{"compound": "CuAu-ordered GaAlN₂", "system": "at 10 GPa", "method": "PBEsol on HSE06 bands + spin-orbit coupling", "isotropic average of the electron mobility at T = 300 K [cm2/V·s]": 538.0, "300 K electron mobility parallel to the basal plane [cm2/V·s]": 510.6, "electron mobility along the c axis at 300 K [cm2/V·s]": 592.8, "one-third of the trace of the hole mobility tensor at 300 K [cm2/V·s]": 71.57, "μ_h in the basal plane at 300 K [cm2/V·s]": 75.46, "hole mobility along the c axis at 300 K [cm2/V·s]": 63.78, "lab value": "Al0.5Ga0.5N (alloy, P63mc): electron mobility 33.6 cm²/(V s) (film, doped, 1.4e+18 carriers per cm³, 295 K, Hall mobility, van der Pauw Hall effect), electron mobility 74 cm²/(V s) (film, 4.4e+18 carriers per cm³, n-type, Si-In co-doped); Al0.5Ga0.5N (alloy, wurtzite, P63mc): hole mobility 2.7 cm²/(V s) (film, 2.2e+17 carriers per cm³, p-type, Mg-doped, on AlN/sapphire template)"}